First-principles data

* Cu2InGaO4 (Pmma): PBEsol mean atomic volume 12.3 Å3/atom
* TiRuW2N4 (No. 38): r2SCAN+SOC mean atomic volume 10.1 Å3/atom
* W3Te4 (No. 176), -3% uniaxial strain parallel to [1-100]: PET-OMat-S (machine-learned potential) mean atomic volume 24.6 Å3/atom
* NbIr3 (No. 221), +3% uniaxial strain parallel to [111]: r2SCAN mean atomic volume 15.1 Å3/atom [observed: unstrained NbIr3 (Pm-3m): volume = 14.72 Å³/atom (diffraction)]
* ZnO (R3m): N12 mean atomic volume 11.8 Å3/atom [observed: ZnO (P63mc): volume = 11.90 Å³/atom (293 K, diffraction)]
* Ba2IrNiO6 (Fm-3m), +1% biaxial strain in the (001) plane: PBEsol mean atomic volume 12.7 Å3/atom
* Pt4In7Sn (No. 215): r2SCAN mean atomic volume 22.0 Å3/atom
* Hf2TaSe4Te2 (No. 12): rev-vdW-DF2 mean atomic volume 26.4 Å3/atom
* KIrS2 (No. 166): optB88-vdW mean atomic volume 24.2 Å3/atom
* Heusler TiCu2In: SCAN mean atomic volume 14.7 Å3/atom [observed: volume = 15.05 Å³/atom (diffraction)]
* In4BiSb3 (I4mm): LDA mean atomic volume 27.8 Å3/atom
* TiIr7 (No. 225): PBEsol mean atomic volume 14.1 Å3/atom
* HfAuMg2 (No. 216): vdW-DF3-opt2 mean atomic volume 18.9 Å3/atom
* D019 WCo3, biaxially strained by -3% in the (0001) plane: HSEsol (remark: doubtful) mean atomic volume 10.7 Å3/atom [observed: unstrained WCo3 (P63/mmc): volume = 11.69 Å³/atom (diffraction)]
* HfTi3C2N2 (No. 139): vdW-DF mean atomic volume 10.9 Å3/atom
* CaAuSb (P63mc): HSE06 mean atomic volume 25.1 Å3/atom [observed: CaAuSb (P63/mmc): volume = 23.85 Å³/atom (diffraction)]
* MgIn2GeO6 (R-3): HSE06 mean atomic volume 10.9 Å3/atom
* GePb2Si2C4Sn (No. 1): r2SCANh mean atomic volume 16.0 Å3/atom
* Ag2In (Cm): PBEsol mean atomic volume 18.5 Å3/atom
* Sc2InAlN4 (No. 65), biaxially strained by -3% in the (100) plane: SevenNet-0 (machine-learned potential) mean atomic volume 10.7 Å3/atom
* Ta2NbWRu2 (No. 65): HSE06 mean atomic volume 15.9 Å3/atom
* CrNb2CN2 (No. 71): PBEsol mean atomic volume 10.1 Å3/atom
* GaAl2N3 (No. 119), -3% uniaxial strain parallel to [001]: r2SCAN mean atomic volume 10.6 Å3/atom
* Bi3SbSe2Te4 (No. 160), +1.5% uniaxial strain parallel to [1-100]: rVV10 mean atomic volume 33.6 Å3/atom
* Al4NP2Sb (No. 115), biaxially strained by -0.8% in the (110) plane: HSE06 mean atomic volume 18.8 Å3/atom
* NiSi (No. 59): r2SCAN mean atomic volume 11.3 Å3/atom [observed: NiSi (Pnma): volume = 12.10 Å³/atom (diffraction)]
* HgInPTe (R3m), +3% biaxial strain in the (10-10) plane: PET-MAD-S 1.6 (machine-learned potential) mean atomic volume 30.9 Å3/atom
* In7Sn2 (No. 162): LDA mean atomic volume 25.1 Å3/atom
* AgCu2 (P63/mmc): HSEsol mean atomic volume 13.5 Å3/atom
* AlSb (No. 194): TM mean atomic volume 22.6 Å3/atom [observed: AlSb (F-43m): volume = 28.86 Å³/atom (diffraction)]
* Ag2ZnSnS4 (No. 82): HISS mean atomic volume 23.0 Å3/atom
* K2OsO2Br4 (No. 139): MACE-MPA-0+D3(BJ) (machine-learned potential) mean atomic volume 28.0 Å3/atom